Q: What does PBE give for the tantalum molybdenum nitride TaMoN₂ (No. 164)?
A: The cell volume per atom is 10.5 Å³/atom.

Q: What does PET-OMat-S+D3(BJ) (machine-learned potential) give for ZrSSe (No. 164)?
A: The G_VRH is 27.10 GPa, the VRH Young's modulus is 66.01 GPa, the C11 is 116.1 GPa, the C12 is 24.08 GPa, the C13 is 12.53 GPa and the C33 is 50.96 GPa.

Q: What does PBE give for the In-Sn compound In₄Sn (No. 12) ((001) plane strained biaxially by +1.5%)?
A: The lattice parameter a is 5.705 Å, the unit-cell parameter b is 3.594 Å, the c-axis length is 13.55 Å, the crystal density is 6.911 g cm⁻³, the average nearest-neighbor distance is 3.294 Å and the minimum first-shell distance around In is 3.291 Å.

Task: estimate the PBEsol+U result for the scandium bismuth iron oxide ScBi₂FeO₆ (No. 146) (+2.4% strain along the [0001] axis, no transverse cell relaxation).
Answer: magnetic moment per atom 0.50 μB per atom

Task: estimate the r2SCAN+D3(BJ) result for demicheleite-(Cl) (BiSCl) (Pnma) (at 1.5 GPa).
Answer: lattice parameter a 7.702 Å, unit-cell parameter b 3.962 Å, c-axis length 9.631 Å, crystal density 6.248 g cm⁻³, average nearest-neighbor distance 2.716 Å and minimum first-shell distance around S 2.618 Å
Measurements on BiSCl (Pnma) find a = 7.75, b = 3.994, c = 9.976 Å (powder X-ray diffraction, on the paper's own axes). Measurements on BiSCl (Pnma) at ambient pressure find a density of 6.04 g/cm³ (298 K, X-ray).

Q: What does PBE give for Li6CdIn5 (P3m1) (-2.4% biaxial strain in the (0001) plane)?
A: The calculated band gap E_g is 0.00 eV.

Task: estimate the r²SCAN result for SnSiGe2 (I-42d) (-1.5% biaxial strain in the (001) plane).
Answer: directionally averaged hole effective mass (harmonic mean) 0.103 m₀

Task: estimate the PBE result for the Sc-Os-Co-Ga compound Sc₂OsCo₂Ga₁₀ (No. 127).
Answer: calculated gap between occupied and unoccupied bands at the sampled k-points (may overestimate the band gap, reported as 0 below 0.1 eV) 0.00 eV

Task: estimate the PBE result for zinc-blende BP (ε_[111] = -1.5%, uniaxial).
Answer: cell volume per atom 11.6 Å³/atom
Experiment gives unstrained BP (F-43m) a volume of 11.68 Å³/atom (diffraction).

Q: What does PBEsol give for the palladium nickel silicide PdNiSi₂ (No. 31)?
A: The cell volume per atom is 13.4 Å³/atom.

Q: What does optB88-vdW give for Hf2TaC3 (C2/m) (C2/m order with 44% unlike pairs)?
A: The electronic DOS in a window of about ±0.4 eV centered on the Fermi energy is 0.228 states/eV per atom.

Q: What does PBE give for ordered MgS₀.₅Se₀.₅ (No. 8)?
A: The heat of formation is -1.39 eV/atom.

Task: estimate the rVV10 result for the zirconium tin selenide ZrSn₃Se₈ (No. 164).
Answer: cell volume per atom 26.8 Å³/atom

Q: What does r²SCAN give for LaLuO3 (R-3c) (remark: without LO-TO splitting)?
A: The highest phonon wavenumber at q = 0 (without LO–TO splitting) is 663 cm^-1.

Task: estimate the r²SCAN result for hcp Os (ε_[11-20] = +2%, uniaxial).
Answer: electronic DOS in a window of about ±0.2 eV centered on the Fermi energy 0.566 states/eV per atom, average Fermi velocity 8.067 10⁵ m/s, strain energy E_s 10.66 meV per atom and uniaxial stress (+ tensile, − compressive) 11.99 GPa

Task: estimate the PBE+D3(BJ) result for the indium selenide InSe (No. 194) (wurtzite input cell).
Answer: crystal density 5.286 g cm⁻³, average nearest-neighbor distance 2.855 Å, lattice parameter a 4.945 Å, c-axis length 5.748 Å and shortest In–X distance (X any atom) 2.855 Å
Experimentally, InSe (phase not stated) has a density of 5.55 g/cm³.